DFT results

1. Ni2Cu4Al7Sn (Pm): MACE-MPA-0 (machine-learned potential) shear modulus (Hill average) 36.61 GPa, Young's modulus (Hill average) 97.84 GPa, Poisson's ratio (Hill average) 0.336, longitudinal speed of sound in a polycrystal 5.179 km/s, transverse speed of sound in a polycrystal 2.572 km/s, elastic Debye temperature 352.0 K
2. Nb₃Te₂ (niobium telluride) (I4/mmm), -1.5% uniaxial deformation along [110]: rev-vdW-DF2 volume 22.2 Å³ per atom
3. CuInSn₂O₆ (copper indium tin oxide) (R3): MACE-MPA-0 (machine-learned potential) lowest optical phonon at the zone centre (negative if imaginary) 78.98 cm⁻¹
4. CoRh (Pnma), on the lattice of CoNi: HSE06 hybrid DFT (remark: doubtful: it relaxed to a cell whose proportions differ from the given one's by over 8%) calculated band gap 0.00 eV
5. SnAu₂SbBi₂ (Cm), under 4 GPa: HISS+SOC (remark: doubtful: the k-mesh, or the interpolation on it, may be too coarse) density of states within about 0.2 eV of the Fermi level 0.329 states/eV per atom
6. Fe₁₀Ga₅Sn intermetallic (Immm): r2SCAN meta-GGA (remark: doubtful: it relaxed to a cell whose proportions differ from the given one's by over 8%) volume 13.2 Å³ per atom
7. SrZrSO6 (P312): RPA@r²SCAN energy of formation -2.30 eV per atom
8. TiCuAgF₈ (titanium copper silver fluoride) (P3m1): HSEsol net moment 0.07 μB per atom
9. Co₄AgSn₅ intermetallic (P4/mmm): rev-vdW-DF2 net moment 0.22 μB per atom
10. Eu2Zn6Ge3 (P-62m): PBE+U energy of formation -0.34 eV per atom
11. RbPbBi intermetallic (P6₃mc): GW (G0W0@HSE06) calculated smallest direct gap 0.679 eV
12. PtZn₈ intermetallic (I4/mmm): MACE-MPA-0 (machine-learned potential) volume 14.6 Å³ per atom
13. GdCoPbSi₂ (gadolinium cobalt lead silicide) (Aem2), under 10 GPa: PBEsol+U net moment 1.41 μB per atom
14. C₂₂H₁₀Cl₄N₂ (P1̄), under 1.5 GPa: DFT-LDA mean electron mass 1.77 electron masses
15. V₃Cr₂Al intermetallic (P4/mmm): HSE06 hybrid DFT calculated band gap 0.00 eV
16. C₆H₁₂S₂ (P1̄): PET-OMAD-S+D3(BJ) (machine-learned potential) volume 9.4 Å³ per atom
17. Cs₂NiTe₂ (cesium nickel telluride) (C2/m): OFR2 calculated smallest direct gap 0.953 eV
18. SnV₂S₅Te (P3m1), lattice fixed to that of SnMo₂S₅Te: r²SCAN+D3(BJ) net moment 0.22 μB per atom
19. Si₂GeO₆ (C222): DFT (PBEsol) mean electron mass 0.54 electron masses
20. Na₂Al₂As₃ (sodium aluminum arsenide) (P2₁/c), +1.2% (010) biaxial strain: HISS calculated band gap 2.13 eV
21. CaSeF (C2/m): HSEsol+SOC (remark: without LO-TO splitting) top optical phonon 358 cm⁻¹
22. MoPd (Pm-3m): WC (remark: doubtful: it includes the strain energy of another functional's geometry) energy relative to the Pmma structure 501.8 meV/atom
23. Pt3S2Te2Se2, sheet, -1% biaxial strain in its plane: optB86b-vdW calculated smallest direct gap 0.790 eV
24. CdO (cadmium oxide) (P6₃/mmc): r2SCAN meta-GGA volume 13.2 Å³ per atom [observed: CdO (Fm-3m): volume 12.94 Å³/atom (diffraction)]
25. LaGaAsBi (C222₁): PET-OMat-S (machine-learned potential) volume 27.1 Å³ per atom
26. Ag2MgSiS2Se2 (C2): SCAN0 calculated smallest direct gap 3.160 eV
27. SrHfSe₃ (strontium hafnium selenide) (Amm2), lattice fixed to that of BaHfSe₃: DFT (PBEsol) onset of strong absorption (10 per μm) 1.309 eV, reflectance at 589 nm 38.33 %, refractive index at 589 nm 3.657, extinction coefficient at 589 nm 1.426, refractive index at 193 nm 2.047, extinction coefficient at 193 nm 2.096
28. K₂PtBr₆ (potassium platinum bromide) (P4/mnc): HSE06@PBE calculated smallest direct gap 2.415 eV
29. Ir7RhNi2 (P3m1): r2SCAN meta-GGA lattice constant a 2.710 Å, lattice constant c 21.32 Å, density 19.17 g/cm³, mean distance to the nearest neighbour 2.627 Å, shortest distance from Ni to its first shell of neighbours 2.547 Å, longest distance from Ni to its first shell of neighbours 2.710 Å
30. Np2Se5 (P42/nmc): HSE06 hybrid DFT (remark: doubtful: the k-mesh, or the interpolation on it, may be too coarse) net moment 1.04 μB per atom
31. Al₃BAs₄ (Cm), lattice fixed to that of Ga₃BAs₄: r2SCAN meta-GGA calculated band gap 1.08 eV
32. SrH₂F₄ (Fddd), lattice fixed to that of CaH₂F₄: DFT (PBEsol) mean electron mass 0.55 electron masses